Sr2Ni3ZnGe4 in P-4m2
functional: SevenNet-l3i5 (machine-learned potential)
remark: without LO-TO splitting
highest-frequency Γ mode without LO–TO splitting: 217 cm-1

Cd2Zn3Te5 in I-4m2
functional: WC
remark: without LO-TO splitting
highest-frequency Γ mode without LO–TO splitting: 197 cm-1

AuGaSe2 in P-4m2
functional: SevenNet-0 (machine-learned potential)
remark: without LO-TO splitting
highest-frequency Γ mode without LO–TO splitting: 204 cm-1

LiCd2ScTe4 in I-42m
functional: r2SCAN meta-GGA
remark: without LO-TO splitting
highest-frequency Γ mode without LO–TO splitting: 295 cm-1

ZnAl2HfN4 in I-42m
functional: DFT (PBEsol)
remark: without LO-TO splitting
highest-frequency Γ mode without LO–TO splitting: 744 cm-1

LaCdGeI in R-3m
functional: PET-OMat-S+D3(BJ) (machine-learned potential)
remark: without LO-TO splitting
highest-frequency Γ mode without LO–TO splitting: 188 cm-1

Sn3Be2Se4Te in R3m
functional: PET-OMat-S (machine-learned potential)
remark: without LO-TO splitting
highest-frequency Γ mode without LO–TO splitting: 468 cm-1

Cd5OSe4 in I-4m2
functional: DFT (PBEsol)
remark: without LO-TO splitting
highest-frequency Γ mode without LO–TO splitting: 345 cm-1

C13H10N4S5 in C2, at 2 GPa
functional: rVV10
remark: without LO-TO splitting
highest-frequency Γ mode without LO–TO splitting: 3268 cm-1

BaCd2P2 in P-3m1, -3% biaxial strain in the (11-20) plane
functional: r2SCAN meta-GGA
remark: without LO-TO splitting
highest-frequency Γ mode without LO–TO splitting: 277 cm-1
lab value: unstrained BaCd2P2 (P-3m1): highest zone-centre phonon = 262 cm⁻¹ (powder, Raman)

Ag5Cu2 in I4/mmm
functional: EAM (force field)
remark: without LO-TO splitting
highest-frequency Γ mode without LO–TO splitting: 213 cm-1

SrCu2Ga2 in P4/nmm
functional: DFT (PBEsol)
remark: without LO-TO splitting
highest-frequency Γ mode without LO–TO splitting: 206 cm-1

Hf3NbAl12 in Im-3m
functional: SevenNet-0 (machine-learned potential)
remark: without LO-TO splitting
highest-frequency Γ mode without LO–TO splitting: 292 cm-1

W2Ag in Fmmm
functional: PET-OMAD-S (machine-learned potential)
remark: without LO-TO splitting
highest-frequency Γ mode without LO–TO splitting: 182 cm-1

In5Ga2P5As2 in Imm2
functional: SevenNet-0+D3(BJ) (machine-learned potential)
remark: without LO-TO splitting
highest-frequency Γ mode without LO–TO splitting: 332 cm-1

TlCaSbBr6 in P312
functional: PET-OMAD-S (machine-learned potential)
remark: without LO-TO splitting
highest-frequency Γ mode without LO–TO splitting: 202 cm-1

NbZrCoSi2 in C2/m
functional: PET-OMat-S (machine-learned potential)
remark: without LO-TO splitting
highest-frequency Γ mode without LO–TO splitting: 424 cm-1

Nb4W2CoAg in R-3m
functional: DFT (PBEsol)
remark: without LO-TO splitting
highest-frequency Γ mode without LO–TO splitting: 221 cm-1

SrPdSn2 in Pnma
functional: PET-OMAD-S (machine-learned potential)
remark: without LO-TO splitting
highest-frequency Γ mode without LO–TO splitting: 175 cm-1

ScCu3AlO6 in R3m
functional: MACE-MPA-0 (machine-learned potential)
remark: without LO-TO splitting
highest-frequency Γ mode without LO–TO splitting: 569 cm-1

TiCu5 in F-43m
functional: DFT (PBEsol)
remark: without LO-TO splitting
highest-frequency Γ mode without LO–TO splitting: 402 cm-1

C3H5AuClN in P2_1/m, at 1 GPa
functional: HSE06+D3(BJ)
remark: without LO-TO splitting
highest-frequency Γ mode without LO–TO splitting: 3178 cm-1

ordered PbCdS0.5Te1.5 in C2/m
functional: MACE-MPA-0 (machine-learned potential)
remark: without LO-TO splitting
highest-frequency Γ mode without LO–TO splitting: 159 cm-1

InPS2 in R-3m
functional: MACE-MPA-0 (machine-learned potential)
remark: without LO-TO splitting
highest-frequency Γ mode without LO–TO splitting: 279 cm-1